DFT results

[DFT-r2SCAN] MoRuSi (space group No. 62): lattice parameter a = 6.235 angstrom, length of lattice vector b = 3.765 angstrom, length of lattice vector c = 7.123 angstrom, volumetric mass density = 8.943 g/cc, average distance from each atom to its closest neighbor = 2.443 angstrom, mean Ru–neighbor distance (4 nearest neighbors) = 2.372 angstrom
[DFT-r2SCAN] NbPd2 (space group No. 71): lattice parameter a = 2.827 angstrom, length of lattice vector b = 3.931 angstrom, length of lattice vector c = 8.422 angstrom, volumetric mass density = 10.85 g/cc, average distance from each atom to its closest neighbor = 2.797 angstrom, mean Pd–neighbor distance (12 nearest neighbors) = 2.805 angstrom
[DFT-r2SCAN] ordered AgZnIn0.5Ga0.5 (space group No. 6) (remark: doubtful: the k-mesh, or the interpolation on it, may be too coarse): lattice parameter a = 5.497 angstrom, length of lattice vector b = 2.931 angstrom
[DFT-PBEsol] Mg4TiIn (space group No. 38): lattice parameter a = 5.006 angstrom, length of lattice vector b = 3.097 angstrom, length of lattice vector c = 16.40 angstrom, volumetric mass density = 3.395 g/cc, average distance from each atom to its closest neighbor = 3.052 angstrom, mean Mg–neighbor distance (12 nearest neighbors) = 3.108 angstrom
[DFT-r2SCAN] Zr2Al3 (space group Fdd2): lattice parameter a = 9.586 angstrom, length of lattice vector b = 13.94 angstrom, length of lattice vector c = 5.565 angstrom, volumetric mass density = 4.705 g/cc, average distance from each atom to its closest neighbor = 2.732 angstrom, mean Zr–neighbor distance (13 nearest neighbors) = 3.104 angstrom; vs observed: a = 9.601, b = 13.91, c = 5.578 Å (on the paper's own axes), density = 4.7 g/cm³ (X-ray density)
[DFT-r2SCAN] LaNiCuSi2 (space group P4/nmm): lattice parameter a = 4.115 angstrom, length of lattice vector c = 9.743 angstrom, volumetric mass density = 6.388 g/cc, average distance from each atom to its closest neighbor = 2.536 angstrom, mean Ni–neighbor distance (5 nearest neighbors) = 2.361 angstrom
[HSE06+D3] GeS2 (germanium disulfide) (space group No. 14): lattice parameter a = 6.415 angstrom, length of lattice vector b = 8.128 angstrom, length of lattice vector c = 6.043 angstrom, volumetric mass density = 2.961 g/cc, average distance from each atom to its closest neighbor = 2.214 angstrom, conventional unit-cell parameter β = 103.2 °; vs observed: GeS2 (orthorhombic, Fdd2): density = 3.01 g/cm³
[r2SCAN+D3(BJ)] HfSSe, two-dimensional structure, two layers, turned 180°, Se over S: lattice parameter a = 3.685 angstrom, average distance from each atom to its closest neighbor = 2.579 angstrom, thickness d from the bottommost to the topmost atom = 9.606 angstrom, centre-to-centre interlayer spacing = 6.622 angstrom
[DFT-HSE06] ceria (CeO2): lattice parameter a = 5.394 angstrom, volumetric mass density = 7.282 g/cc, average distance from each atom to its closest neighbor = 2.336 angstrom, mean Ce–neighbor distance (8 nearest neighbors) = 2.336 angstrom; vs observed: a = 5.41 Å (fluorite, X-ray diffraction), density = 7132 kg/m³, or 7.132 g/cm³ (296 K)
[DFT-r2SCAN] ScTi3P2 (space group No. 107): lattice parameter a = 3.650 angstrom, length of lattice vector c = 14.06 angstrom, volumetric mass density = 4.440 g/cc, average distance from each atom to its closest neighbor = 2.610 angstrom, mean Ti–neighbor distance (5 nearest neighbors) = 2.608 angstrom
[DFT-r2SCAN] ScRh2NiB (space group No. 123): lattice parameter a = 4.103 angstrom, length of lattice vector c = 3.864 angstrom, volumetric mass density = 8.177 g/cc, average distance from each atom to its closest neighbor = 2.157 angstrom, mean B–neighbor distance (6 nearest neighbors) = 2.012 angstrom
[DFT-HSE06] cubic lanthanum aluminate: lattice parameter a = 3.776 angstrom, volumetric mass density = 6.594 g/cc, average distance from each atom to its closest neighbor = 2.045 angstrom, mean La–neighbor distance (12 nearest neighbors) = 2.670 angstrom; vs observed: a = 3.78 Å (perovskite); LaAlO3 (pseudocubic perovskite, R-3c): density = 6.51 g/cm³ (single crystal, 298 K)
[DFT-r2SCAN] CdHfPd2 (space group No. 225): lattice parameter a = 6.516 angstrom, volumetric mass density = 12.10 g/cc, average distance from each atom to its closest neighbor = 2.821 angstrom, mean Hf–neighbor distance (8 nearest neighbors) = 2.821 angstrom
[DFT-HSE06] wurtzite ZnS (space group P63mc): lattice parameter a = 3.834 angstrom, length of lattice vector c = 6.279 angstrom, volumetric mass density = 4.049 g/cc, average distance from each atom to its closest neighbor = 2.349 angstrom, mean Zn–neighbor distance (4 nearest neighbors) = 2.350 angstrom; vs observed: a = 3.81, c = 6.23 Å (wurtzite), density = 4.09 g/cm³ (wurtzite 2H, X-ray density)
[DFT-r2SCAN] Mg2YAg (space group No. 216): lattice parameter a = 7.087 angstrom, volumetric mass density = 4.580 g/cc, average distance from each atom to its closest neighbor = 3.069 angstrom, mean Mg–neighbor distance (8 nearest neighbors) = 3.069 angstrom
[DFT-r2SCAN] Sc2Ru3Co (space group No. 166): lattice parameter a = 5.128 angstrom, length of lattice vector c = 12.28 angstrom, volumetric mass density = 8.050 g/cc, average distance from each atom to its closest neighbor = 2.671 angstrom, mean Ru–neighbor distance (6 nearest neighbors) = 2.552 angstrom
[DFT-HSE06] rock-salt lead telluride (space group No. 225): lattice parameter a = 6.518 angstrom, volumetric mass density = 8.032 g/cc, average distance from each atom to its closest neighbor = 3.259 angstrom, mean Pb–neighbor distance (6 nearest neighbors) = 3.259 angstrom; vs observed: a = 6.45 Å (286 K), density = 8.2 g/cm³ (altaite, specific gravity)
[DFT-r2SCAN] SrCaPb (space group No. 62): lattice parameter a = 8.517 angstrom, length of lattice vector b = 5.216 angstrom, length of lattice vector c = 9.669 angstrom, volumetric mass density = 5.179 g/cc, average distance from each atom to its closest neighbor = 3.309 angstrom, mean Ca–neighbor distance (4 nearest neighbors) = 3.245 angstrom; vs observed: a = 8.509, b = 5.189, c = 9.74 Å (single crystal, single-crystal X-ray diffraction, on the paper's own axes)
[DFT-r2SCAN] V5Pd (space group P4/mmm): lattice parameter a = 3.002 angstrom, length of lattice vector c = 9.026 angstrom, volumetric mass density = 7.374 g/cc, average distance from each atom to its closest neighbor = 2.563 angstrom, mean V–neighbor distance (8 nearest neighbors) = 2.586 angstrom
[DFT-r2SCAN] Ta3Al (space group No. 63): lattice parameter a = 6.220 angstrom, length of lattice vector b = 9.570 angstrom, length of lattice vector c = 4.670 angstrom, volumetric mass density = 13.62 g/cc, average distance from each atom to its closest neighbor = 2.784 angstrom, mean Al–neighbor distance (12 nearest neighbors) = 2.920 angstrom
[DFT-r2SCAN] Zr4Mn (space group I4/m): lattice parameter a = 7.904 angstrom, length of lattice vector c = 3.276 angstrom, volumetric mass density = 6.812 g/cc, average distance from each atom to its closest neighbor = 2.753 angstrom, mean Mn–neighbor distance (8 nearest neighbors) = 2.753 angstrom
[DFT-r2SCAN] γ-molybdenum monocarbide (space group No. 187): lattice parameter a = 2.914 angstrom, length of lattice vector c = 2.821 angstrom, volumetric mass density = 8.639 g/cc, average distance from each atom to its closest neighbor = 2.196 angstrom, mean Mo–neighbor distance (6 nearest neighbors) = 2.196 angstrom; vs observed: a = 2.9, c = 2.81 Å (simple hexagonal), density = 8.774 g/cm³ (WC type, 298 K, theoretical, from lattice constants)
[DFT-r2SCAN] Mg2C3 (space group C2/m): lattice parameter a = 4.763 angstrom, length of lattice vector b = 4.669 angstrom, length of lattice vector c = 5.006 angstrom, volumetric mass density = 2.604 g/cc, average distance from each atom to its closest neighbor = 1.687 angstrom, conventional unit-cell parameter β = 104.2 °; vs observed: a = 4.831, b = 4.7 Å (synchrotron powder X-ray diffraction, on the paper's own axes), density = 2.58 g/cm³ (β, monoclinic)
[DFT-r2SCAN] Nb3Ta2Mo2 (space group R-3m): lattice parameter a = 4.607 angstrom, length of lattice vector c = 19.68 angstrom, volumetric mass density = 11.47 g/cc, average distance from each atom to its closest neighbor = 2.743 angstrom, mean Ta–neighbor distance (14 nearest neighbors) = 3.007 angstrom
[DFT-r2SCAN] Hf2Sn (space group I4/mmm): lattice parameter a = 3.663 angstrom, length of lattice vector c = 9.688 angstrom, volumetric mass density = 12.15 g/cc, average distance from each atom to its closest neighbor = 3.039 angstrom, mean Sn–neighbor distance (14 nearest neighbors) = 3.248 angstrom
[HSE06+D3] Te2As2S, two-dimensional structure, two layers, parallel, Te over As: lattice parameter a = 3.865 angstrom, average distance from each atom to its closest neighbor = 2.734 angstrom, thickness d from the bottommost to the topmost atom = 16.15 angstrom, centre-to-centre interlayer spacing = 9.812 angstrom
[DFT-PBEsol] Fe3CoPd2 (space group No. 10): lattice parameter a = 4.371 angstrom, length of lattice vector b = 2.690 angstrom, length of lattice vector c = 6.416 angstrom, volumetric mass density = 9.743 g/cc, average distance from each atom to its closest neighbor = 2.460 angstrom, conventional unit-cell parameter β = 96.96 °
[DFT-r2SCAN] Y2MnRh2 (space group Immm): lattice parameter a = 4.142 angstrom, length of lattice vector b = 5.878 angstrom, length of lattice vector c = 8.345 angstrom, volumetric mass density = 7.168 g/cc, average distance from each atom to its closest neighbor = 2.725 angstrom, mean Y–neighbor distance (15 nearest neighbors) = 3.284 angstrom
[r2SCAN+rVV10] Pb2Bi2S5, two-dimensional structure, two layers, turned 180°, S over S: lattice parameter a = 4.081 angstrom, average distance from each atom to its closest neighbor = 2.850 angstrom, thickness d from the bottommost to the topmost atom = 30.83 angstrom, centre-to-centre interlayer spacing = 17.26 angstrom
[DFT-r2SCAN] TiNb2Cd (space group No. 131): lattice parameter a = 5.221 angstrom, length of lattice vector c = 5.329 angstrom, volumetric mass density = 7.913 g/cc, average distance from each atom to its closest neighbor = 2.680 angstrom, mean Ti–neighbor distance (14 nearest neighbors) = 3.046 angstrom
[DFT-HSE06] BaMgPH (space group No. 156): lattice parameter a = 4.406 angstrom, length of lattice vector c = 5.016 angstrom, volumetric mass density = 3.813 g/cc, average distance from each atom to its closest neighbor = 2.255 angstrom, mean Ba–neighbor distance (3 nearest neighbors) = 2.579 angstrom
[DFT-r2SCAN] bcc tantalum: lattice parameter a = 3.308 angstrom, volumetric mass density = 16.60 g/cc, average distance from each atom to its closest neighbor = 2.865 angstrom, mean Ta–neighbor distance (8 nearest neighbors) = 2.865 angstrom; vs observed: a = 3.29 Å (bcc, 298 K), density = 16.6 g/cm³ (cubic)